{"compound": "MnPtSb", "space_group": "F-43m, cubic", "method": "r2SCAN", "mean energy of a set of vacancies [eV]": 1.68}
{"compound": "LiMoS2", "space_group": "P-1, triclinic", "method": "DD-RSH-CAM with spin-orbit coupling", "calculated band gap [eV]": 1.55}
{"compound": "Al3GaN4", "space_group": "Pm, monoclinic", "method": "r2SCANh", "net moment [μB/atom]": 0.00}
{"compound": "CrO6Sc3", "space_group": "R-3, rhombohedral", "system": "neutral v(Sc)", "method": "r2SCAN", "change of the net moment by a vacancy [μB]": 1}
{"compound": "CaMg2F6", "space_group": "C2/m", "method": "r2SCAN", "density [g/cm³]": 2.87, "energy above competing phases [meV/atom]": 41, "cohesive energy [eV/atom]": 5.13}
{"compound": "Fe8Zn", "space_group": "I4/mmm, tetragonal", "method": "r2SCAN", "volume [Å³/atom]": 11.9}
{"compound": "AsGa2Se", "space_group": "P4/mmm, tetragonal", "method": "r2SCAN", "shear modulus [GPa]": 50, "Young's modulus [GPa]": 123}
{"compound": "(20-1) F8Sn2Zr surface", "space_group": "C2/m, monoclinic", "method": "r2SCAN+rVV10", "surface energy [J/m2]": 0.21}
{"compound": "(11-20) CdHgS2 surface", "space_group": "P3m1, trigonal", "method": "r2SCAN", "remark": "on (11−20), next to Cd and S", "barrier to splitting adsorbed H2 in r2SCAN [eV]": 1.17, "barrier to splitting gaseous H2 in r2SCAN [eV]": 1.105, "energy of H2's fragments side by side in r2SCAN [eV]": 0.78, "transition-state energy for splitting H2 in r2SCAN [eV]": 1.10}
{"compound": "Mg7ZnV8O16", "space_group": "P-1", "method": "HSE06", "volume [Å³/atom]": 9.6}
{"compound": "Ta5Al3C", "space_group": "P63/mcm", "method": "LDA", "volume [Å³/atom]": 14.9}
{"compound": "pyrite-type MgSe2", "space_group": "Pa-3", "system": "(100) surface", "method": "RPBE", "adsorption energy of H by RPBE [eV]": 0.86}
{"compound": "Cs2S4Zn3", "space_group": "Ibam, orthorhombic", "method": "HSE06", "calculated band gap [eV]": 3.89}
{"compound": "CoSn4", "space_group": "Ccce, orthorhombic", "method": "r2SCAN", "remark": "the magnetic order is undecided", "net moment [μB/atom]": 0.00}
{"compound": "CN5Ti6", "space_group": "C2/m, monoclinic", "method": "r2SCAN", "adsorption energy of F by r2SCAN [eV]": -1.708}
{"compound": "AlCuEr2", "space_group": "P4/mmm, tetragonal", "method": "r2SCAN", "volume [Å³/atom]": 21.2}
{"compound": "Mg4O5Zn", "space_group": "I4/m, tetragonal", "method": "r2SCAN", "density [g/cm³]": 4.31, "energy above competing phases [meV/atom]": 17, "cohesive energy [eV/atom]": 4.94}
{"compound": "KS2Sb", "space_group": "C2/c, monoclinic", "method": "r2SCAN", "density-of-states mass of the electrons [mₑ]": 1.46, "density-of-states mass of the holes [mₑ]": 1.04, "electrons' least distance to the next band, among the states near their edge [eV]": 0.00, "electron mass in the lightest direction [mₑ]": 0.44, "electron mass in the heaviest direction [mₑ]": 4.52, "distance from the electrons' edge to the other spin's [eV]": 0.00}
{"compound": "2H-MoTe2", "space_group": "P63/mmc, hexagonal", "method": "r2SCAN+rVV10", "volume [Å³/atom]": 25.7, "experiment": "volume = 24.96 Å³/atom (diffraction)"}
{"compound": "(110) B2 GaRu surface", "space_group": "Pm-3m, cubic", "method": "RPBE", "adsorption energy of whole N2 in RPBE [eV]": -0.55}
{"compound": "Ce2In", "space_group": "P63/mmc, hexagonal", "method": "r2SCAN+rVV10", "remark": "the magnetic order is undecided", "largest atomic moment [μB]": 1.38}
{"compound": "(100) BiPtTi6 surface", "space_group": "Pm-3, cubic", "method": "r2SCAN", "remark": "on the Ti side of (100), with the saddle 0.84 eV below the gas", "barrier to splitting gaseous H2O in r2SCAN [eV]": 0.00}
{"compound": "BaSe4Tm2", "space_group": "Pnma, orthorhombic", "method": "r2SCAN+rVV10", "remark": "4f moments left out", "net moment [μB/atom]": 0.00}
{"compound": "monoclinic ErKO8W2", "method": "HSE06", "remark": "4f levels left out", "calculated least direct gap [eV]": 5.15}
{"compound": "Mg2ZnSe2S", "space_group": "Cmc21", "system": "start: r²SCAN", "method": "GW (G0W0 from r2SCAN)", "calculated band gap [eV]": 4.27}
{"compound": "GaN2Ti3", "space_group": "P63/mmc, hexagonal", "method": "r2SCAN", "density [g/cm³]": 5.68, "energy above competing phases [meV/atom]": 21, "cohesive energy [eV/atom]": 5.93, "states at Fermi level [per eV per atom]": 0.57}
{"compound": "BMoNdO6", "space_group": "P21/c, monoclinic", "method": "HSE06", "remark": "4f levels left out", "calculated least direct gap [eV]": 5.30, "calculated band gap with spin-orbit coupling [eV]": 5.03}
{"compound": "Y3ZnGa2", "space_group": "Cmcm", "method": "r2SCAN", "shear modulus [GPa]": 30, "Young's modulus [GPa]": 78}
{"compound": "La3Ni2Sn3", "space_group": "Cmcm, orthorhombic", "method": "r2SCAN", "bulk modulus [GPa]": 70}
{"compound": "GeO16Sn5Sr4", "space_group": "Cm, monoclinic", "method": "r2SCANh", "calculated least direct gap [eV]": 3.39, "calculated band gap with spin-orbit coupling [eV]": 3.40, "density [g/cm³]": 5.48, "energy above competing phases [meV/atom]": 158}
{"compound": "cubic NbO3Sr", "method": "RPA on RPBE's orbitals, for r2SCAN+rVV10's lowest face", "surface energy by the RPA [J/m²]": 1.40}
{"compound": "HfMnTi2", "space_group": "F-43m, cubic", "method": "r2SCAN", "net moment [μB/atom]": 0.28}